In experiments on YScO3 (phase not stated), the band gap is 5.8 eV (film, co-sputtered on Ge). With HSE06, we obtain for the monoclinic yttrium orthoscandate(0 1 0) surface in P21/m, #11 (5.6 Å thick) a calculated energy gap of 4.17 eV. Calculations on the tetragonal ordered Hf0.5Zr0.5C(1 1 0) surface in P4/mmm, #123 (9.3 Å thick) with PBEsol yield a calculated energy gap of 0.00 eV. With LDA, we obtain for the trigonal HfTiTaN3(11-20) surface in P3m1, #156 (7.7 Å thick) a calculated energy gap of 0.00 eV. With PBEsol, we obtain for rhombohedral CoNi3Pd4 in R-3m, #166 a calculated energy gap of 0.00 eV. Measurements on bulk InSn (phase not stated) find a band gap of 0 eV (a metal, no gap). With PBE, we obtain for the (010) surface of InSn in C2/m (5.7 Å film) a calculated energy gap of 0.00 eV. In experiments on bulk SnO2 (tetragonal, P42/mnm), the band gap is 3.6 eV. With PBE, we obtain for the (100) surface of rutile SnO2 in P42/mnm (14.5 Å film) a calculated energy gap of 1.20 eV. Measurements on Zr2Ni (I4/mcm) find a band gap of 0 eV (a metal, no gap). With r2SCAN+rVV10, we obtain for CuAl2-type Zr2Ni a calculated energy gap of 0.00 eV. With rVV10, we obtain for a two-dimensional structure of trigonal SnPt2S6 in P-31m, #162 (1 layer thick) a calculated energy gap of 2.02 eV. Calculations on tetragonal TaNS in P4/nmm, #129 with HSE06 yield a calculated energy gap of 0.90 eV. Calculations on the orthorhombic HfPtSi(0 1 0) surface in Pnma, #62 (3.9 Å thick) with r2SCAN yield a calculated energy gap of 0.00 eV. Calculations on a (110)-oriented film of copper (slab thickness of about 9 Å) with optB88-vdW yield a calculated energy gap of 0.00 eV. With B3LYP, we obtain for rhombohedral GeSi2N4 in R3m, #160 a calculated energy gap of 4.51 eV. With r2SCAN, we obtain for Cd2ZrTiO6 in R3 a calculated energy gap of 2.73 eV. Calculations on a two-dimensional structure of rhombohedral ScGeSbTe4 in R3m, #160 (1 layer thick) with rSCAN yield a calculated energy gap of 0.47 eV. In the lab, bulk In2Te3 (F-43m) shows a band gap of 1.0 eV (298 K). With PBE+D4, we obtain for a two-dimensional structure of rhombohedral diindium tritelluride in R-3m, #166 (layer count 3) a calculated energy gap of 0.00 eV. Measurements on bulk AlN (zincblende, F-43m) find a band gap of 5.4 eV (0 K). With PBE+D3, we obtain for the cubic aluminium nitride(1 1 0) surface in F-43m, #216 (4.6 Å thick) a calculated energy gap of 1.64 eV. Calculations on a sheet of MgZnCl4 in C2/m (2 layers) with PBE+D3(BJ) yield a calculated energy gap of 4.51 eV. Calculations on a sheet of In2SeS in R3m (2 layers) with optB88-vdW yield a calculated energy gap of 1.19 eV. With PBE, we obtain for the monoclinic ordered Ge0.5Si0.5O2(0 1 0) surface in P21/c, #14 (8.7 Å thick) a calculated energy gap of 2.77 eV. With LAK, we obtain for Ba2SrHfTi2O9 in Cmmm a calculated energy gap of 2.63 eV. Calculations on a sheet of W4MoS10 in Cm (1 layer) with HSE06+D3(BJ)-ATM yield a calculated energy gap of 2.44 eV. With HSE06@PBE, we obtain for Hf3SnSi2Ge2O16 in Pmm2 a calculated energy gap of 3.64 eV. With PBEsol, we obtain for a (0001)-oriented film of metallic lithium (slab thickness of about 10 Å) a calculated energy gap of 0.00 eV. In the lab, bulk AgI (cubic) shows a band gap of 2.8 eV. Calculations on a two-dimensional structure of tetragonal silver(I) iodide (layer count 2) with r2SCAN+rVV10 yield a calculated energy gap of 2.02 eV. Calculations on orthorhombic NbMn in Cmmm, #65 with PBEsol yield a calculated energy gap of 0.00 eV. As measured, bulk Ir (Fm-3m) has a band gap of 0 eV (a metal, no gap). Calculations on the (001) surface of fcc Ir in Fm-3m (5.8 Å film) with PBE yield a calculated energy gap of 0.00 eV. Measurements on Ba0.5Sr0.5TiO3 (alloy, Pm-3m) find an optical gap of 3.2 eV (film, spin-coated at 8000 rpm on Si(100), annealed 850 C, reflectance Tauc plot). With r2SCAN, we obtain for orthorhombic BST 50/50 in Amm2, #38 a calculated energy gap of 2.35 eV. Experimentally, SiO2 (P42/mnm) has an optical gap of 8.75 eV (single crystal, 290 K, optical absorption threshold). Calculations on stishovite (silicon dioxide) with PBE+D3(BJ) yield a calculated energy gap of 5.44 eV. With HSE06@PBE, we obtain for α-lithium metaaluminate a calculated energy gap of 8.32 eV. With PBE, we obtain for the tetragonal PdNi2(1 0 1) surface in I4/mmm, #139 (5.2 Å thick) a calculated energy gap of 0.00 eV. Measurements on bulk KCl (rock-salt, Fm-3m) find a band gap of 8.5 eV (approximate). With PBE, we obtain for the B2 muriate of potash(1 1 0) surface (10.9 Å thick) a calculated energy gap of 4.20 eV. Calculations on the tetragonal ordered Sc0.5In0.5N(1 1 0) surface in P4/mmm, #123 (4.6 Å thick) with PBE (remark: doubtful: the gap is so narrow that the bands may be crossed or inverted) yield a calculated energy gap of 0.04 eV.